r2SCAN predicts that V2SnGe (Pmmm) has an average DOS within approximately ±0.2 eV of the Fermi level of 0.768 states/eV per atom and a mean magnitude of the group velocity on the Fermi surface of 3.774 10⁵ m/s. PBEsol gives B4NPSb2 (R3m) (at 1 GPa) an a-axis lattice constant of 3.364 Å, a length of lattice vector c of 32.62 Å, a mass per unit volume of 5.169 g/cc, a mean nearest-neighbour (NN) spacing of 1.919 Å and an average B-site bond length (first coordination sphere) of 2.044 Å. LDA gives zinc germanium arsenide (R3m) (+5.4% shear strain between [1-100] and [0001]) (remark: doubtful: the k-mesh, or the interpolation on it, may be too coarse) an average DOS within approximately ±0.2 eV of the Fermi level of 0.166 states/eV per atom and a mean magnitude of the group velocity on the Fermi surface of 4.671 10⁵ m/s. PBE gives m-B3Ni4 (+1.5% biaxial strain in the (100) plane) a calculated energy band gap of 0.00 eV. PBE predicts that CSi6Sn (P-42m) (remark: doubtful) has an elastic modulus C44 of 43.21 GPa, an isotropic Poisson ratio (VRH) of 0.284, a Vickers hardness (empirical model) of 6.889 GPa, a polycrystalline longitudinal elastic wave velocity v_l of 6.797 km/s, a polycrystalline shear wave velocity of 3.735 km/s and a Debye temperature from elastic wave velocities of 464.6 K. PET-MAD-S 1.6 (machine-learned potential) gives YScGaN3 (P3m1) (+2% uniaxial strain along [11-20]) a V/N of 11.8 Å³ per atom. PBEsol predicts that wurtzite InN (P63mc) (-1.5% uniaxial strain along [0001]) has an a-axis lattice constant of 3.547 Å, a length of lattice vector c of 5.621 Å, a mass per unit volume of 6.986 g/cc, a mean nearest-neighbour (NN) spacing of 2.150 Å, a shortest N–X distance (X in the first shell) of 2.150 Å and a longest N bond length in the first coordination shell of 2.155 Å. When unstrained InN (hexagonal, P63mc) is measured, a = 3.54, c = 5.705 Å. When unstrained InN (wurtzite, P63mc) is measured, the density is 6810 kg/m³ (300 K). PET-OMat-S (machine-learned potential) predicts that ordered Ga0.5Al0.5N (P3m1) (P3m1 order with 17% unlike pairs) has a V/N of 11.2 Å³ per atom. PBEsol predicts that Cd3Pd3Sb2 (Pm) has a density of states at the Fermi energy of 0.396 states/eV per atom. PBE gives MnFe3 (Pm-3m) (remark: doubtful) a lowest zone-center optical phonon frequency (negative if imaginary) of 153.5 cm-1. PET-MAD-S 1.6+D3(BJ) (machine-learned potential) gives Ga2In2Se3Te (P3m1) (-0.8% biaxial strain in the (0001) plane) a V/N of 28.0 Å³ per atom. PET-MAD-S 1.6+D3(BJ) (machine-learned potential) predicts that Ruddlesden-Popper strontium orthotitanate (I4/mmm) (+1.5% biaxial strain in the (100) plane) has a V/N of 13.8 Å³ per atom. In the lab, unstrained Sr2TiO4 (I4/mmm) shows a volume of 13.58 Å³/atom (diffraction). PBE gives O6SnSr2Ti (I4/m) an electron effective mass m* of 0.60 mₑ. PBE+D3(BJ) predicts that CdPTe3 (C2/m) (-4.5% biaxial strain in the (001) plane, other dimensions held) has an avg. in-plane stress (+ = tension) of -4.347 GPa. MACE-MPA-0 (machine-learned potential) predicts that BBiSc3 (Pm-3m) (remark: without LO-TO splitting) has a highest Γ-point phonon frequency of 356 cm-1. PBE gives gallium(III) arsenide a shear modulus (VRH average) of 40.67 GPa, a Young's modulus (Voigt–Reuss–Hill average) of 100.3 GPa, an elastic modulus C11 of 101.1 GPa, an elastic modulus C12 of 43.57 GPa and an elastic modulus C44 of 51.28 GPa. In experiments on it, the shear modulus is 48.8 GPa (zincblende, isotropic polycrystal average), the Young's modulus is 117 GPa, the C11 is 122.1 GPa (298 K), the C12 is 53.2 GPa (zincblende, single crystal, pure) and the C44 is 59.4 GPa (zinc blende, 300 K).